Simulation summary

TiPtSi (F-43m, cubic); PET-OMat-S+D3(BJ) (machine-learned potential); V/N 16.5 Å3/atom
ordered Sc0.25Al0.75N (Amm2, orthorhombic), (010) biaxial strain, ε = -1%; r2SCAN; V/N 11.3 Å3/atom
CrTiHfN3 (Imm2, orthorhombic); r2SCAN; V/N 10.2 Å3/atom
Bi2TeO6 (Ccce, orthorhombic); PBEsol; V/N 14.3 Å3/atom
TiWB2 (Amm2); vdW-DF-cx; V/N 10.2 Å3/atom
CaMgAgY (F-43m, cubic), +1.2% [110] uniaxial strain; rMS-RPBEl; V/N 27.4 Å3/atom
CdGe2 (R-3m, rhombohedral); HSEsol+SOC; V/N 21.8 Å3/atom
Mg2HgZn2Te5 (R3m, rhombohedral); HSE06; V/N 32.2 Å3/atom
monoclinic Ba2BiSbO6, +3% [100] uniaxial strain; r2SCAN; V/N 15.9 Å3/atom; vs experimental value: unstrained Ba2BiSbO6 (C2/m): volume 15.54 Å³/atom (diffraction)
CsOsF6 (cesium hexafluoroosmate(V)) (R-3, rhombohedral), -3% [1-100] uniaxial strain; HSE06 (remark: doubtful: two programs disagree under PBEsol); V/N 19.2 Å3/atom
KNa3Pt2H4 (P-4m2, tetragonal); r2SCAN; V/N 18.5 Å3/atom
Tl2O2ClI (Pmm2, orthorhombic), (001) biaxial strain, ε = +1.2%; HSE06+D3(BJ); V/N 22.7 Å3/atom
ZrNiCuSi2 (I-4m2, tetragonal), +1.2% [100] uniaxial strain; PBEsol; V/N 13.7 Å3/atom
K2SrTa2O7 (I4/mmm); SCAN+rVV10; V/N 14.2 Å3/atom; vs experimental value: volume 14.42 Å³/atom (diffraction)
Rh2CuInB (P4/mmm, tetragonal); r2SCAN; V/N 13.5 Å3/atom
Ba2CaLaSb2 (P-4m2, tetragonal); r2SCAN; V/N 38.5 Å3/atom
GaSe (C2/m); HSE06+D3(BJ); V/N 23.7 Å3/atom; vs experimental value: GaSe (P63/mmc): volume 24.13 Å³/atom (diffraction)
Sb2Se2Te (R-3m, rhombohedral); rVV10; V/N 30.0 Å3/atom; vs experimental value: Sb2Se2Te (R3m): volume 28.79 Å³/atom (diffraction)
BaCuIn5 (P4/mmm, tetragonal); WC; V/N 25.8 Å3/atom
CaYPt2 (P4/mmm, tetragonal), +0.75% [001] uniaxial strain; PET-OMat-S (machine-learned potential); V/N 21.7 Å3/atom
L10 MnPd (P4/mmm); SOGGA; V/N 13.8 Å3/atom; vs experimental value: volume 14.84 Å³/atom (diffraction)
Zn3PI3 (Pm, monoclinic); WC; V/N 29.6 Å3/atom
NbNi6Ga (P-6m2, hexagonal); PBEsol; V/N 11.5 Å3/atom
La2Mn2O3Te2 (I4/mmm, tetragonal), (100) biaxial strain, ε = -0.8%; MACE-MPA-0 (machine-learned potential); V/N 20.2 Å3/atom
CaMgSe2 (R-3m, rhombohedral); AM05; V/N 23.1 Å3/atom
In2GaAl3As6 (P31m, trigonal); PBEsol; V/N 24.4 Å3/atom
SrPdCuGe2 (I-4m2, tetragonal), P = 16 GPa; LDA; V/N 16.1 Å3/atom
Sc2GaN3 (P21/m, monoclinic); r2SCAN; V/N 10.8 Å3/atom
ordered Sn0.5Si0.5O2 (I-4, tetragonal); optB88-vdW; V/N 17.3 Å3/atom
Rh5Cu (P4/mmm, tetragonal), P = 12 GPa; PET-OMat-S (machine-learned potential); V/N 13.1 Å3/atom
ordered Sc0.75In0.25N (Pm-3m, cubic), P = 3 GPa; LDA; V/N 11.2 Å3/atom
In2AlN3 (I-4m2, tetragonal), (001) biaxial strain, ε = +1.5%; r2SCAN; V/N 13.8 Å3/atom